Computed values

formula	space group	case	theory	remark	calculated band gap [eV]	lab value
cubic Y2O3	Ia-3	r²SCAN-relaxed geometry	HSE06 hybrid DFT	-	5.65	band gap = 5.6 eV (approximate value)
Cs2In2(Te4O10)(TeO3)2	P-1	r²SCAN-relaxed geometry	r²SCAN0	-	5.36	-
Tl2Hg3S4	C2/c	geometry optimized at the r²SCAN+rVV10 level	LC-ωPBE	-	6.63	optical gap = 2.05 eV (at an unstated temperature)
BaSm2Ti4O12	Pm	-	HSEsol	4f levels left out	3.83	-
rhombohedral KIO3	R3m	-	HSE06+D3	-	3.60	KIO3 (P1): optical gap = 4.02 eV (single crystal, 298 K, optical absorption edge)
spinel CdIn2O4	Fd-3m	r²SCAN-relaxed geometry	r²SCAN0	-	3.57	-
corundum-type Ti2O3	-	-	B3LYP	-	1.90	band gap = 0.1 eV (α, approximate value)
BaNd2Ti3O10	P2_1/m	-	revPBE	4f levels left out	2.35	-